DFT (r2SCAN) run on monoclinic KO3Cl finished: calculated energy band gap = 5.95 eV [measured: band gap 8.0 eV (reflection and photoemission yield spectra)]
LDA (VWN) run on Sc2Al in P63/mmc finished: calculated energy band gap = 0.00 eV
HSE06@PBE run on Ga2S2Se in Imm2 finished: calculated energy band gap = 1.38 eV
DFT-PBEsol run on VWO4 in Pc finished: calculated energy band gap = 0.00 eV
DFT-PBEsol run on sodium superoxide, thin (010)-oriented layer, ca. 8 Å thick, outermost oxygen exchanged for carbon finished: calculated energy band gap = 0.00 eV
DFT (r2SCAN) run on Tl3SiF7 in P4/mbm finished: calculated energy band gap = 3.94 eV
r²SCAN+rVV10 run on ilmenite-type MgSnO3 in R-3 finished: calculated energy band gap = 3.45 eV [measured: MgSnO3 (phase not stated): optical gap 3.38 eV (film, direct allowed, spray-deposited from 1:1 Mg:Sn solution, annealed at 500 C, Tauc plot)]
GLLB-SC run on ordered GaSe0.5S0.5 in P63mc finished: calculated energy band gap = 2.28 eV
HSE03 run on InAlP2 in Pmc21, (110) surface, 10.4 Å film finished: calculated energy band gap = 2.10 eV [measured: Al0.5In0.5P (alloy, F-43m): smallest direct gap 2.61 eV (film, 6e+17 carriers per cm³, p-type cladding layer in laser structure, photoreflectance)]
DFT-PBEsol run on La2HfTiO7 in Imma finished: calculated energy band gap = 3.11 eV
hybrid DFT (HSE06) run on antifluorite potassium oxide in Fm-3m, (110) facet, 9.0 Å slab finished: calculated energy band gap = 1.95 eV
DFT-PBE run on BaLaGaO4 in I4mm finished: calculated energy band gap = 3.09 eV
DFT-PBE run on Fe3Co2Ni3 in Pm finished: calculated energy band gap = 0.00 eV
DFT-PBEsol run on RuGe in Pm-3m, (110) facet, 12.9 Å slab finished: calculated energy band gap = 0.00 eV [measured: bulk RuGe (B20 cubic, P213): band gap 0.15 eV (ceramic, electrical resistivity)]
DFT (r2SCAN) run on InGaO3 in R32 finished: calculated energy band gap = 2.00 eV [measured: InGaO3 (β-Ga2O3 type, C2/m): band gap 3.3 eV (approximate)]
HSE06@PBE run on Ca4Bi2O in I4/mmm, (100) facet, 9.4 Å slab finished: calculated energy band gap = 0.65 eV
DFT-PBE run on YScIn2N4 in Pmm2 finished: calculated energy band gap = 1.49 eV
DFT-PBE run on Ga2AlN3 in P3m1, (11-20) surface, 6.4 Å film finished: calculated energy band gap = 1.79 eV [measured: Ga2AlN3 (alloy, P63mc): band gap 4.09 eV (film, photoluminescence peak)]
PBE0@PBE run on Y2TaNbO8 in P1 finished: calculated energy band gap = 5.54 eV
DFT-PBE run on Al6C3SeS2 in P31m, (10-10) surface, 15.5 Å film finished: calculated energy band gap = 1.50 eV
DFT (r2SCAN) run on potassium thioantimonate in I-43m finished: calculated energy band gap = 2.66 eV
HSE06@PBE run on ordered Cs0.5K0.5Br in P-3m1, (11-20) facet, 7.1 Å slab finished: calculated energy band gap = 4.94 eV
DFT (LDA) run on lithium orthoantimonate in I4/mmm finished: calculated energy band gap = 1.71 eV
DFT-PBEsol run on CaLaAlO4 in I4mm finished: calculated energy band gap = 3.02 eV